First-principles data

According to TPSSh, AlCdSbTe (R3m) (on the lattice of ZnAlSbTe) has a calculated minimum direct band gap of 2.317 eV.
At the DFT (PBEsol) level, ZnInPt2 (Pmmm) shows a bulk elastic modulus of 185 GPa.
At the DFT-LDA level, tungsten semicarbide (W2C) (R-3m) shows a D(E) averaged from about 0.2 eV below to about 0.2 eV above E_F of 0.444 states/eV per atom and an average electron speed at the Fermi level of 6.293 10⁵ m/s.
According to DFT (PBEsol), TaNO (C2/m) (-0.8% biaxial strain in the (001) plane) (remark: without LO-TO splitting) has a maximum zone-center phonon frequency (no LO-TO splitting) of 967 1/cm. Measurements on unstrained TaNO (P21/c) find a highest zone-centre phonon of 835 cm⁻¹ (powder, Raman at ambient conditions).
At the r2SCAN meta-GGA level, Sc4AsP2Te (Cmmm) shows a softest optical mode frequency at q = 0 (negative if unstable) of 108.6 1/cm.
At the DFT (PBEsol) level, TiZrGe2Sb2 (P4mm) shows a polycrystalline Poisson's ratio ν (Hill average) of 0.190, a polycrystalline P-wave velocity of 5.470 km/s, an aggregate shear-wave velocity V_S of 3.384 km/s and a Θ_D (elastic) of 413.2 K.
According to DFT-LDA, ZrAsSe (Immm) has an atomic volume of 19.5 Å3/atom.
At the HSE06 hybrid DFT level, Mg2Zr2Al (I4/mmm) shows a formation energy per atom of -0.21 eV/atom.
According to HSE06 hybrid DFT, Ni2CoTa (Fmmm) (remark: doubtful: a missing or small moment may come from starting with too little spin, or none) has a D(E) averaged from about 0.4 eV below to about 0.4 eV above E_F of 0.693 states/eV per atom.
At the r2SCAN+D4 level, Ba2CN2Br2 (C2/m) (-1% biaxial strain in the (001) plane) (remark: without LO-TO splitting) shows a maximum zone-center phonon frequency (no LO-TO splitting) of 2008 1/cm.
At the DFT (PBEsol) level, MgCN2 (R-3m) (at 8 GPa) shows a calculated minimum direct band gap of 4.719 eV.
According to optB88-vdW, Bi2AlGa (I-42d) has an atomic volume of 33.7 Å3/atom.